Calculated properties

Q: What does r2SCAN+rVV10 give for BiAsTe2Se (R3m, #160)?
A: The static dielectric constant is 181.8.

Q: What does HSE06 give for chalcopyrite MgGeAs2?
A: The calculated VBM–CBM gap is 1.50 eV.

Task: estimate the the Bethe-Salpeter equation (on r2SCAN's bands) result for Cs2GeP2O7 (Pba2) (gap: G0W0).
Answer: Bethe-Salpeter binding energy E_b of the first singlet exciton 1.121 eV, energy of the first bright exciton relative to the lowest singlet exciton 280 meV, splitting between the lowest singlet and the first non-dark singlet 280 meV, first bright exciton's total oscillator strength 0.90 per nm³, oscillator strength of the first bright exciton along its strongest polarization direction 2.7 per nm³ and singlet–triplet energy gap ΔE_ST 1101.7 meV

Task: estimate the r2SCAN+rVV10 with independent particles and HSE06's gap, where absorption reaches 1 per μm result for Hg3ZrSe2Cl6 (P2_1/c, #14) (remark: by direct transitions alone, 0.24 eV above the indirect gap).
Answer: E(α = 1 μm⁻¹) 4.06 eV

Q: What does HSE06 give for InBr (Pm-3m, #221)?
A: The calculated lowest direct bandgap is 1.40 eV.
Experiment gives InBr (Cmcm) a smallest direct gap of 2.33 eV (2 K, polarised reflection).

Q: What does r²SCAN give for RuPdBe2 (Fm-3m)?
A: The calculated density is 8.66 g/cc, the formation energy with respect to competing phases is 110 meV per atom, the atomisation energy per atom is 4.87 eV atom⁻¹ and the density of states at the Fermi level is 0.43 per eV per atom.

Task: estimate the r2SCAN with spin-orbit coupling result for Ga4GeSiTe2 (I-4).
Answer: energy separation between the valence-band maximum and the split-off band in r2SCAN 0.475 eV, r²SCAN spin-splitting energy ΔE at the VBM 0.000 meV, α_R (VBM, r2SCAN) 0.07 eV Å, CBM spin splitting (r2SCAN) 1 meV and Rashba coupling strength α_R at the bottom of the conduction band in r2SCAN 0.11 eV Å

Task: estimate the r2SCAN+rVV10 result for CsYbBr3 (Pm-3m, #221).
Answer: enthalpy of formation -2.18 eV atom⁻¹

Task: estimate the HSE06 result for KBaSb (P-62m).
Answer: calculated VBM–CBM gap 0.95 eV

Q: What does PBEsol give for Sr2Ge2TeO9 (I222)?
A: The total magnetic moment per atom is 0.00 μ_B/atom.

Task: estimate the r²SCAN result for MoTcRh2 (P-6m2, #187).
Answer: V/N 14.2 Å³ per atom

Q: What does r2SCAN, averaged at 300 K give for SrIn2P2 (P6_3/mmc, #194)?
A: The average hole effective mass is 0.19 m_0.